Simulation summary

Crystal & Space group & System & lab value & Method & Remark & Result \\
\hline
rhombohedral KNa2Sb & R3m & - & KNa2Sb (cubic, Fm-3m): band gap 1.0 eV (p-type photocathode) & HSE06 & - & calculated VBM–CBM gap 0.67 eV \\
MoAu3 & Pmmn & - & - & PET-OMat-S (machine-learned potential) & - & lowest optical-branch frequency at the BZ center (negative for an imaginary mode) 47.24 1/cm \\
tetragonal La2TiNbGe2 & P-4m2 & - & - & PBEsol & - & E_f -0.61 eV atom⁻¹ \\
trigonal Y3InAg2 & P-3m1 & - & - & PET-OMAD-S (machine-learned potential) & - & incompressibility 66 GPa \\
cubic iron germanide & Pm-3m & - & - & rVV10 & - & electronic density of states near the Fermi level (within about 0.4 eV) 0.620 states/eV per atom; Γ-point frequency of the computational cell's topmost phonon branch 271.3 1/cm \\
Y2Co2Cu & Immm & on the lattice of Y2Ir2Cu & - & PBEsol & - & lowest optical-branch frequency at the BZ center (negative for an imaginary mode) 89.79 1/cm \\
tetragonal SbSeO & I4/mmm & keeping the SbSO lattice & - & mBEEF & - & electronic density of states near the Fermi level (within about 0.2 eV) 0.075 states/eV per atom \\
Ga2AlNAs2 & Cm & - & - & HSE12 & - & mean atomic volume 18.1 Å^3/atom \\
tetragonal LiBaAlSb2 & I-4m2 & - & - & MACE-MPA-0 (machine-learned potential) & - & VRH shear modulus G 15.45 GPa; E_VRH 40.08 GPa; C11 60.82 GPa; C12 20.97 GPa; C13 21.68 GPa; C33 47.93 GPa \\
K2LaYTe4 & P2/m & - & - & LDA & - & mh* (harmonic average over directions) 0.377 m₀ \\
trigonal CaLaZn2As2 & P-3m1 & - & - & r2SCAN+SOC & - & E_f -0.89 eV atom⁻¹ \\
cubic K2NaAs & F-43m & - & - & PBEsol & - & mh* (harmonic average over directions) 0.280 m₀; VRH shear modulus G 7.77 GPa; E_VRH 20.47 GPa; C11 26.98 GPa; C12 14.45 GPa \\
LiAg3HfSe4 & P-43m & - & - & SevenNet-l3i5+D3(BJ) (machine-learned potential) & - & incompressibility 32 GPa \\
tetragonal PdPt5Cu2 & I4/mmm & - & - & EAM (force field) & - & transverse elastic wave velocity in the polycrystal 1.887 km s⁻¹; Debye temperature derived from elastic moduli 263.6 K \\
orthorhombic In2Al3As3P2 & Imm2 & - & - & PBEsol & - & lowest optical-branch frequency at the BZ center (negative for an imaginary mode) 52.32 1/cm \\
tetragonal Lu2PdAg & P4/mmm & - & - & LDA (VWN) & doubtful & electronic density of states near the Fermi level (within about 0.2 eV) 0.566 states/eV per atom; ⟨vF⟩ 6.580 10⁵ m/s \\
rhombohedral HgZn4Te5 & R3m & P = 0.5 GPa & - & HSE06 & without LO-TO splitting & maximum zone-center phonon frequency (no LO-TO splitting) 197 1/cm \\
AuAlS2 & P2/c & +0.75% uniaxial strain along [001] & - & HSE06 & - & mean atomic volume 18.9 Å^3/atom \\
orthorhombic Ag3Sb & Pmmn & biaxially strained by +2.25% in the (010) plane & unstrained Ag3Sb (Pmmn): volume 19.03 Å³/atom (diffraction) & PBEsol & - & mean atomic volume 19.1 Å^3/atom \\
trigonal LaNi2As2 & P-3m1 & - & - & r2SCAN & - & electronic density of states near the Fermi level (within about 0.2 eV) 0.678 states/eV per atom; orientationally averaged unscreened plasma frequency 3.998 eV; ωp (basal plane) 4.034 eV; c-axis unscreened plasma energy 3.925 eV; orientationally averaged ρλ figure of merit 14.14 10⁻¹⁶ Ω m²; ρλ figure of merit for basal-plane transport 13.64 10⁻¹⁶ Ω m² \\
MgSO4 & I-4 & +1% uniaxial strain along [001] & unstrained MgSO4 (Pnma): volume 11.39 Å³/atom (300 K, diffraction) & HSE06 & - & mean atomic volume 17.7 Å^3/atom \\
tetragonal Li2MgH4 & I4/mmm & - & - & HSE06 & - & calculated smallest valence-to-conduction band gap at the same k-point 5.203 eV \\
RhPt3 & P4/mmm & - & - & r2SCAN & - & electronic density of states near the Fermi level (within about 0.2 eV) 1.748 states/eV per atom; ⟨vF⟩ 3.414 10⁵ m/s; orientationally averaged unscreened plasma frequency 7.598 eV; ωp (basal plane) 7.844 eV; c-axis unscreened plasma energy 7.080 eV; orientationally averaged ρλ figure of merit 3.965 10⁻¹⁶ Ω m² \\
rhombohedral LaInS2 & R-3m & - & - & r2SCAN & - & mh* (harmonic average over directions) 0.325 m₀ \\
Sr2RuGaO6 & Fm-3m & - & - & HSE12s & not the ground state & total magnetic moment per atom 0.30 Bohr magnetons per atom \\
tetragonal Ca2ScAg3 & P4/mmm & - & - & r2SCAN & - & cell parameter a 3.567 Å; c-axis lattice parameter 10.89 Å; volumetric mass density 5.375 g/cm3; avg. NN distance rNN 3.052 Å; average distance between Ca and its 14 nearest neighbours 3.374 Å \\
orthorhombic barium titanium sulfide & Cmmm & keeping the BaHfS3 lattice & - & PBEsol+DMFT & - & highest long-lived on-site d-electron moment in the paramagnetic (PM) phase 0.049 μ_B; maximum instantaneous local moment of a d shell 1.437 μ_B \\
cubic TiMnRhGe & F-43m & - & - & HISS & - & mean atomic volume 12.9 Å^3/atom \\
Na4HCl2Br & P2/m & - & - & PBEsol & - & average electron effective mass 0.56 m₀ \\
Al2B5N6P & R3m & - & - & HSE12s & doubtful & calculated smallest valence-to-conduction band gap at the same k-point 2.231 eV \\
Rb2KTeH & P4/mmm & +3% uniaxial strain along [100] & - & r2SCAN & without LO-TO splitting & maximum zone-center phonon frequency (no LO-TO splitting) 711 1/cm \\
tetragonal Zr4TiCu & P4/mmm & - & - & PET-OMat-S (machine-learned potential) & - & lowest optical-branch frequency at the BZ center (negative for an imaginary mode) 70.36 1/cm \\